## KAlSeS [P1, triclinic]
PBEsol results
calculated band gap: 2.97 eV

## GeO2 [C2/m], -0.5% uniaxial strain along [001]
r2SCAN results
calculated band gap: 4.39 eV
experiment: unstrained GeO2 (rutile, P42/mnm): band gap 4.68 eV (10 K, optical absorption)

## Zn5HgSe3Te3 [P3m1], +2.25% shear strain between [11-20] and [1-100]
HSE06 results
calculated band gap: 1.11 eV

## Zn$_6$Sn [R$\bar{3}$m, rhombohedral]
HSE06 results
calculated band gap: 0.00 eV